Computed values

Calculations on rock-salt zirconium mononitride with PBE (remark: without LO-TO splitting) yield a highest-frequency Γ mode without LO–TO splitting of 478 1/cm. Calculations on B₂Ir₃Pt₃Ta₂ (P4mm) with MACE-MPA-0 (machine-learned potential) (remark: without LO-TO splitting) yield a highest-frequency Γ mode without LO–TO splitting of 697 1/cm. With r²SCAN, we obtain for AgHf₂ (I4/mmm) (remark: without LO-TO splitting) a highest-frequency Γ mode without LO–TO splitting of 160 1/cm. Calculations on Ni₃Ru₂Si₈Ta₂ (R3m) with MACE-MPA-0 (machine-learned potential) (remark: without LO-TO splitting) yield a highest-frequency Γ mode without LO–TO splitting of 343 1/cm. Calculations on MgTiO₃ (magnesium metatitanate) (Pm-3m) (at 8 gigapascals) with r²SCAN (remark: without LO-TO splitting) yield a highest-frequency Γ mode without LO–TO splitting of 717 1/cm. In experiments on MgTiO3 (R-3) at ambient pressure, the highest zone-centre phonon is 714 cm⁻¹ (powder, 293 K, Raman spectroscopy). Calculations on MgPbSSe (R3m) with PBEsol (remark: without LO-TO splitting) yield a highest-frequency Γ mode without LO–TO splitting of 232 1/cm. With PBE, we obtain for ordered LiCl₀.₅Br₀.₅ (R-3m) (+1.5% shear, axes [1-100] and [0001]) (remark: without LO-TO splitting) a highest-frequency Γ mode without LO–TO splitting of 369 1/cm. Calculations on GeSi3O8 (Immm) (+3% biaxial strain in the (010) plane) with PET-OMat-S (machine-learned potential) (remark: without LO-TO splitting) yield a highest-frequency Γ mode without LO–TO splitting of 828 1/cm. Calculations on BGaN₂ (P3m1) with LDA (remark: without LO-TO splitting) yield a highest-frequency Γ mode without LO–TO splitting of 1095 1/cm. With SevenNet-l3i5 (machine-learned potential), we obtain for Li₂NbO₆Ta (P4/m) (remark: without LO-TO splitting) a highest-frequency Γ mode without LO–TO splitting of 859 1/cm. With PET-MAD-S 1.6+D3(BJ) (machine-learned potential), we obtain for BrPZn₂ (R3m) (under biaxial strain of +1% in the (0001) plane) (remark: without LO-TO splitting) a highest-frequency Γ mode without LO–TO splitting of 374 1/cm. With MACE-MPA-0+D3(BJ) (machine-learned potential), we obtain for ordered In₀.₈₇₅Al₀.₁₂₅N (Cm) (remark: without LO-TO splitting) a highest-frequency Γ mode without LO–TO splitting of 614 1/cm. Calculations on Sr2ZrHfO6 (Pmm2) with SevenNet-l3i5 (machine-learned potential) (remark: without LO-TO splitting) yield a highest-frequency Γ mode without LO–TO splitting of 746 1/cm. Calculations on O₂PbSeZr (P4/mmm) (at 5 gigapascals) with PBE (remark: without LO-TO splitting) yield a highest-frequency Γ mode without LO–TO splitting of 426 1/cm. Calculations on ordered Sc₀.₇₅In₀.₂₅N (Pmmm) (+1.5% shear, axes [100] and [010]) with PBE (remark: without LO-TO splitting) yield a highest-frequency Γ mode without LO–TO splitting of 578 1/cm. Calculations on ordered HgTe₀.₇₅Se₀.₂₅ (P-43m) with PET-OMat-S+D3(BJ) (machine-learned potential) (remark: without LO-TO splitting) yield a highest-frequency Γ mode without LO–TO splitting of 148 1/cm. Calculations on GeO₆PbZn₂ (R3) with PBE (remark: without LO-TO splitting) yield a highest-frequency Γ mode without LO–TO splitting of 589 1/cm. With LDA, we obtain for BaCaSn2O6 (P4/mmm) (remark: without LO-TO splitting) a highest-frequency Γ mode without LO–TO splitting of 820 1/cm. Calculations on Cs₂S₅Si₃Sr₈ (Fmm2) with MACE-MPA-0 (machine-learned potential) (remark: without LO-TO splitting) yield a highest-frequency Γ mode without LO–TO splitting of 366 1/cm. Calculations on ordered Mg₀.₅Hg₀.₅Se (P3m1) (-1.5% axial strain in the [1-100] direction) with vdW-DF-cx (remark: without LO-TO splitting) yield a highest-frequency Γ mode without LO–TO splitting of 271 1/cm. With PET-MAD-S 1.6 (machine-learned potential), we obtain for ordered Ta₀.₅Nb₀.₅P (Imm2) (under biaxial strain of -2% in the (010) plane) (remark: without LO-TO splitting) a highest-frequency Γ mode without LO–TO splitting of 380 1/cm. Calculations on HgSSeZn (R3m) (-3.6% axial strain in the [0001] direction) with Stillinger-Weber (force field) (remark: without LO-TO splitting) yield a highest-frequency Γ mode without LO–TO splitting of 427 1/cm. With PBEsol, we obtain for rock-salt aluminum arsenide (remark: without LO-TO splitting) a highest-frequency Γ mode without LO–TO splitting of 195 1/cm. Experiment gives AlAs (zinc blende, F-43m) a highest zone-centre phonon of 363 cm⁻¹ (Raman). Calculations on hcp titanium (+1.8% shear, axes [0001] and [1-100]) with PET-MAD-S 1.6 (machine-learned potential) (remark: without LO-TO splitting) yield a highest-frequency Γ mode without LO–TO splitting of 193 1/cm.